Calculated properties

At the LDA level, CuGeO2 in P4/nmm (at 2.5 GPa) shows a volume of 13.2 Å³/atom.
At the LDA level, hexagonal NaO in P-62m (-2.4% biaxial strain in the (11-20) plane) shows a volume of 11.1 Å³/atom. When unstrained NaO (P-62m) is measured, the volume is 12.48 Å³/atom (diffraction).
At the PET-MAD-S 1.6 (machine-learned potential) level, cuprite Cu2O shows a volume of 12.7 Å³/atom. Experimentally, it has a volume of 12.97 Å³/atom (diffraction).
According to PET-OMAD-S (machine-learned potential), TiNb2CN2 in Imm2 (+1.5% uniaxial strain along [001]) has a volume of 10.4 Å³/atom.
At the PET-OMat-S (machine-learned potential) level, A15 Ta3Ge in Pm-3n shows a volume of 17.4 Å³/atom.
At the PBE level, hexagonal BiInNi3 in P-6m2 shows a volume of 16.7 Å³/atom.
According to PW91, cubic AgKO in F-43m has a volume of 19.1 Å³/atom. Experiment gives AgKO (I-4m2) a volume of 22.34 Å³/atom (diffraction).
At the rSCAN level, cubic SnCs2Br6 in Fm-3m shows a volume of 36.6 Å³/atom.
According to PBE, InGa in Aem2 has a volume of 25.3 Å³/atom.
According to r2SCAN, beta′-ZnAg in Pm-3m has a volume of 15.6 Å³/atom. Experimentally, it has a volume of 15.72 Å³/atom (diffraction).
According to MACE-MPA-0 (machine-learned potential), MgCd2Zn2Te5 in R3m has a volume of 33.5 Å³/atom.
At the PET-OMat-S (machine-learned potential) level, cubic Pb4SiIBr3 in P-43m shows a volume of 42.5 Å³/atom.